First-principles data

Ra2GeO4 [I4/mmm], (001) surface, 13.3 Å film | HSE06 | computed minimum vertical band gap: 3.033 eV
intermetallic MgLaCuZn [No. 216], Ag_Mg defect, 1 of 8 replaced | PBEsol | density of states within about 0.4 eV of the Fermi energy: 0.546 states/eV per atom
calcium palladium silver silicide (CaPdAgSi₂) [No. 119], (100) face, slab thickness = 10.5 Å | rMS-RPBEl (remark: doubtful: it includes the strain energy of another functional's geometry) | E_surf: 1.06 J/m²
yttrium nickel iridium germanide (Y₂Ni₃IrGe₄) [No. 115], neutral Ge_Ni defect (4-fold site), 30-atom host supercell | PBEsol | density of states within about 0.4 eV of the Fermi energy: 0.448 states/eV per atom
titanium dioxide [No. 62] | r2SCAN | volume: 16.6 Å3/atom [experimental value: TiO2 (P42/mnm): volume = 10.41 Å³/atom (diffraction)]
ε1-Cu3Ge [Pmmn], (001) surface, 13.5 Å film | PBEsol | density of states within about 0.2 eV of the Fermi energy: 0.295 states/eV per atom
MgHgZn2S4 [R3m], I substituting for S (next to 1 Hg and 3 Mg), 1 in 16 | LDA (remark: doubtful) | total spin magnetic moment of the cell: 0.002 μB | highest spin magnetic moment among all atomic sites: 0.000 μB
VSnS₂Se₂ [No. 6], 2D sheet, 1L nanosheet | r²SCAN+D3(BJ) (remark: doubtful) | vacuum work function: 5.96 eV